Crystal	Space group	Case	Method	Remark	Volume [Å³ per atom]	experiment
HfPdCuIn	F-43m	(110)-plane biaxial strain: +4.5%	r²SCAN-L	-	17.8	-
L12 PtPd3	-	-	GGA-PBEsol	-	14.6	-
NaH3N3C3O3Cl	R3m	-0.75% biaxial strain in the (0001) plane	PET-OMat-S (machine-learned potential)	-	14.4	-
MnPt5	P4/mmm	-	GGA-PBEsol	not the ground state	14.7	-
SrZrPbO5	P-1	-	r²SCAN	-	15.4	-
B4PAsSb2	R3m	-0.5% [11-20] uniaxial strain	r²SCAN	-	15.3	-
ordered GaP0.5As0.25Sb0.25	P3m1	-1% [1-100] uniaxial strain	CAM-B3LYP	-	22.8	-
rock-salt NaCl	Fm-3m	+1.6% biaxial strain in the (110) plane	r²SCAN	-	22.3	unstrained NaCl (Fm-3m): volume 22.43 Å³/atom (298 K, diffraction)
ordered Mg0.75Cd0.25O	Pmmm	-	MACE-MPA-0 (machine-learned potential)	-	10.8	-
ordered Cs1.5Rb0.5CuP	Pm	-	PBEsol+D3(BJ)	-	28.1	-
ZnCd2Se3	I2_12_12_1	-	GGA-PBEsol	-	23.2	-
quartz (SiO2)	P3_221	(0001)-plane biaxial strain: -2%	Vashishta (force field)	-	12.2	unstrained SiO2 (P3121): volume 12.62 Å³/atom (diffraction)